We ran r²SCAN on ScHf2Sn [Cmcm, no. 63] and found that its DOS at EF with SOC is 0.55 per eV per atom. When Rb2PuBr6 [Fm-3m] is calculated with r²SCAN+U, the average QTAIM atomic volume of Rb is 31.9 Å³, the average QTAIM atomic volume of Pu is 18.8 Å³ and the average QTAIM atomic volume of Br is 41.3 Å³. We ran r²SCAN+U+rVV10 on TlFeCl4 [P2_1/m, no. 11] and found that its effective mass of conduction electrons along a direction inclined 3° to the reciprocal lattice vector a* is 28 m_e and its effective electron mass in the b direction is 45 m_e. When V2AuAl [P4/mmm, no. 123] is calculated with r²SCAN, the Im ε_inter at ħω = 0.5 eV is 37, the Im ε_inter at ħω = 0.75 eV is 24, the Im ε_inter at ħω = 1 eV is 14, the Im ε_inter at ħω = 1.25 eV is 19, the Im ε_inter at ħω = 1.5 eV is 18 and the Im ε_inter at ħω = 2 eV is 19. We ran r²SCAN on Sc5In4 [P63/mcm] and found that its mean Bader charge on scandium atoms is 1.35 e and its mean Bader charge on indium atoms is -1.68 e. We ran r²SCAN+rVV10 shifted to the HSE06 gap on C26H46Si2 [P-1, no. 2] and found that its long-wavelength limit of the optical refractive index n∞ is 1.63, its ε_inf is 2.67, its refractive index at 589 nm is 1.65, its long-wavelength Δn is 0.126, its 589 nm birefringence is 0.140 and its V-number is 47. When ordered Mg1.5Zn1.5Pd [Cmcm, no. 63] is calculated with r²SCAN, the average volume per atom is 16 A^3/atom. We ran r²SCAN on Mg3Sn5 [Cmmm, no. 65] and found that its heat of formation is 0.0 eV/atom. We ran r²SCAN on MgZr4Cu [P4/mmm, no. 123] and found that its rigidity modulus is 37.4 GPa, its elastic modulus is 97.4 GPa, its Poisson's ratio (μ) is 0.30, its density is 5.89 g/cm3, its bulk modulus is 81.3 GPa and its A^U is 1.7. When CaLa3Pd8 [R3m, no. 160] is calculated with r²SCAN, the average QTAIM atomic volume of Ca is 13.5 Å³, the average QTAIM atomic volume of La is 21.1 Å³ and the average QTAIM atomic volume of Pd is 19.9 Å³. When CsPa2O6 [Fd-3m, no. 227] is calculated with r²SCAN, the mean Bader charge on cesium atoms is 0.93 e, the mean Bader charge on protactinium atoms is 3.00 e and the mean Bader charge on oxygen atoms is -1.15 e. When orthorhombic tin monosulfide [Pnma, no. 62] is calculated with r²SCAN+rVV10, the rigidity modulus is 23.3 GPa, the elastic modulus is 56.6 GPa, the Poisson's ratio (μ) is 0.22, the density is 5.12 g/cm3, the bulk modulus is 29.4 GPa and the A^U is 1.4. In the lab, it shows a shear modulus of 14.5 GPa (ultrasonic pulse echo), a Young's modulus of 39.6 GPa (ultrasonic pulse echo), a Poisson's ratio of 0.37 (ultrasonic pulse echo), a density of 5.08 g/cm³ (orthorhombic) and a bulk modulus of 36.6 GPa (synchrotron powder XRD under pressure). When SrTcCl6 [R-3, no. 148] is calculated with r²SCAN+rVV10, the net magnetization is 0.0 μ_B/atom. We ran r²SCAN on CdAsO2F [P21/m] and found that its heat of formation is -1.6 eV/atom. We ran r²SCAN on petedunnite (CaZnSi2O6) and found that its elastic stiffness constant C11 is 209 GPa, its elastic stiffness constant C12 is 80.2 GPa, its elastic stiffness constant C13 is 72.6 GPa, its elastic stiffness constant C22 is 169 GPa, its elastic stiffness constant C23 is 79.0 GPa and its elastic stiffness constant C33 is 269 GPa. We ran r²SCAN on Zr5Fe4Ag [P4/mmm, no. 123] and found that its average volume per atom is 17 A^3/atom.